DFT results

formula, symmetry, case, theory, remark, result, experiment
Al4P3As, Amm2, "neutral As vacancy, 32-atom cell, from the pure elements", DFT-PBEsol, -, energy of formation 3.83 eV, -
LaVO4, P21/c, -, B3PW91, -, theoretical widest gap in the density of states around EF 5.418 eV; theoretical ε(lowest unoccupied) − ε(highest occupied) 5.418 eV, "band gap = 3.4 eV (monoclinic monazite, powder, 300 K, diffuse reflectance)"
MgCaBa, "I4mm, tetragonal", "neutral vacancy on the Ba sublattice (V_Ba), simulation box of 27 atoms", AM05, -, density of states N(E) averaged over approximately EF ± 0.4 eV 1.132 states/eV per atom, -
Zr4S5SeTe2, "Pm, monoclinic", -, rVV10, without LO-TO splitting, highest optical phonon frequency at Γ 301 cm-1, -
Ca2N, -, "(11-20) film, about 7 Å thick, with Sr for the outermost Ca", DFT-PBEsol, -, average nearest-neighbor distance 2.284 Å; thickness between the outermost atoms 5.705 Å; separation between a replacement atom and the closest atom in the rest of the thin film 2.303 Å, -
VNb3Ta2C3, "P3m1, trigonal", "neutral vacancy on the vanadium sublattice (v_V), simulation box of 36 atoms", r2SCAN-L, -, density of states N(E) averaged over approximately EF ± 0.4 eV 0.474 states/eV per atom, -
Tl3SeI, "P6_3/mmc, hexagonal", "neutral vacancy on the I sublattice (V_I), simulation box of 30 atoms", DFT-PBEsol, -, theoretical widest gap in the density of states around EF 0.837 eV; theoretical ε(lowest unoccupied) − ε(highest occupied) 0.000 eV, -
Zr6CO, R32, "neutral Zr vacancy (next to 2 O), 32-atom cell", DFT-PBEsol, -, density of states N(E) averaged over approximately EF ± 0.4 eV 0.871 states/eV per atom, -
Mg2BrI3, "Pm, monoclinic", "atomically thin sheet, 1-layer", HSEsol, -, EA 2.45 eV, -
ZnAg4Mg2Ba, "R-3m, rhombohedral", "neutral Mg-on-Ba antisite defect (Mg_Ba), 32-atom cell, chemical potentials of the pure elements", PET-OMAD-S (machine-learned potential), -, energy of formation 1.20 eV, -
GaAgSTe, "I2_12_12_1, orthorhombic", "Ge dopant on a Ga site (Ge_Ga), x_Ge = 12.5%", DFT-HSE06, -, theoretical widest gap in the density of states around EF 0.845 eV; theoretical ε(lowest unoccupied) − ε(highest occupied) 0.000 eV, -
Zr2TaMoC4, P1, -, DFT-PBEsol, -, density of states N(E) averaged over approximately EF ± 0.4 eV 0.363 states/eV per atom, -
Ag5SrSe4, "Immm, orthorhombic", "neutral vacancy on the Se sublattice (V_Se) (6-fold site), 30-atom cell, chemical potentials of the pure elements", DFT-HSE06, doubtful: it includes the strain energy of another functional's geometry, energy of formation 1.56 eV, -
SnCuZr, "P6_3mc, hexagonal", "(11-20)-oriented surface, slab thickness = 8.8 Å", DFT-HSE06, doubtful: it includes the strain energy of another functional's geometry, surface formation energy 1.52 J/m2, -
HgBeS2, "P-4m2, tetragonal", "Ga dopant on a Be site (Ga_Be), 1 out of 8", DFT-PBEsol, -, ΔE_sub 1.58 eV, -
Ga3In2NiY3, "P-62m, hexagonal", "(10-10)-oriented surface, slab thickness = 12.3 Å", DFT-r2SCAN, -, surface formation energy 0.97 J/m2, -
Zr2MgAs2, "P4/mbm, tetragonal", -, DFT-r2SCAN, -, density of states N(E) averaged over approximately EF ± 0.4 eV 0.457 states/eV per atom, -
Ga2Cu5Au, "I4/mmm, tetragonal", "neutral Cu-on-Ga antisite defect (Cu_Ga), 32-atom cell, chemical potentials of the pure elements", PET-OMAD-S (machine-learned potential), -, energy of formation 0.33 eV, -
BaTl2MoWO8, R3m, -, DFT-HSE06, doubtful: the cell and its end members may not have kept one structure, enthalpy of mixing ΔH_mix from the R-3m end members BaTl2Mo2O8 and BaTl2W2O8 0.145 meV per atom, -
RhIr3Y2, "R-3m, rhombohedral", -, SOGGA11, -, ΔHf -0.84 eV/atom, -
Pt4Rh3Cr2, "C2/m, monoclinic", "(001)-oriented surface, slab thickness = 15.3 Å", DFT-r2SCAN, not the ground state; doubtful, average nearest-neighbor distance 2.660 Å; film thickness (nucleus to nucleus) 14.38 Å; separation of the closest pair of atoms 2.604 Å, -
Y2O3, -, "(001) film, about 13 Å thick", DFT (LDA), -, EA 1.93 eV, -
Au4Ca5Ge, "P4/mmm, tetragonal", "(110)-oriented surface, slab thickness = 10.0 Å", DFT-HSE06, -, electron work function 2.93 eV, -
Ni2UP2, "I4/mmm, tetragonal", -, DFT-HSE06, -, theoretical band gap 0.00 eV, -
Al3Ir, "P6_3/mmc, hexagonal", "Pd dopant on an Ir site (Pd_Ir), x_Pd = 12.5%", HISS, -, density of states N(E) averaged over approximately EF ± 0.4 eV 0.173 states/eV per atom, -
RhRuMgSi, "F-43m, cubic", "(110)-oriented surface, slab thickness = 10.5 Å", AM05, -, density of states N(E) averaged over approximately EF ± 0.2 eV 0.516 states/eV per atom, -
Mg2Sc2Au2AgZn, P-4m2, "neutral Ag-on-Au antisite (site 2 of 2), 32-atom cell, from the pure elements", DFT-HSE06, doubtful: it includes the strain energy of another functional's geometry, energy of formation 1.09 eV, -
MnP-type PtGe, "Pnma, orthorhombic", -, DFT-PBEsol, -, density of states N(E) averaged over approximately EF ± 0.2 eV 0.245 states/eV per atom, -
InSr3O, "Pm-3m, cubic", -, DFT-PBEsol, -, bulk modulus 43 GPa, -
Zr3CP, "Cmcm, orthorhombic", "(100)-oriented surface, slab thickness = 5.2 Å", PET-MAD-S 1.6 (machine-learned potential), -, surface formation energy 2.58 J/m2, -
Al3PdCo2Zr3, "P-62m, hexagonal", "(10-10)-oriented surface, slab thickness = 6.0 Å", r2SCAN+rVV10, -, electron work function 3.70 eV, -
TmNi4Au, F-43m, "neutral Au-on-Tm antisite, 24-atom cell", DFT-HSE06, doubtful, total spin magnetic moment of the cell 16.94 μ_B, -